According to HSE06@PBE, ZnMg₂O₃ [No. 71] (-1% biaxial strain in the (010) plane) has a calculated smallest direct gap of 5.021 eV.
According to HSE06@PBE, Zn2SiGeP4 [Pc] (+2.4% biaxial strain in the (010) plane) has a calculated smallest direct gap of 1.836 eV.
In the lab, unstrained ZnO (zinc blende, F-43m) shows a band gap of 3.27 eV. At the DFT (PBEsol) level, ZnO [No. 216] (-1.5% biaxial strain in the (111) plane) shows a calculated smallest direct gap of 0.577 eV.
Experiment gives Si3N4 (γ, spinel, Fd-3m) a band gap of 5.05 eV (direct). According to HSE03, β-Si₃N₄ (started as P63/m) has a calculated smallest direct gap of 5.725 eV.
At the HSE03 level, GeTiO₃ [No. 38] shows a calculated smallest direct gap of 3.228 eV.
Measurements on unstrained CoSbS (Pbca) find a band gap of 0.69 eV (polycrystal, Arrhenius slope of the intrinsic resistivity above 700 K). According to PBE0, CoSbS [No. 198] (-2.4% biaxial strain in the (001) plane) has a calculated smallest direct gap of 2.193 eV.
At the HSE06 hybrid DFT level, NiPdCs₄As₄ [No. 12] shows a calculated smallest direct gap of 1.698 eV.
At the GW (G0W0@PBEsol) level, AuBr [No. 138] shows a calculated smallest direct gap of 2.494 eV.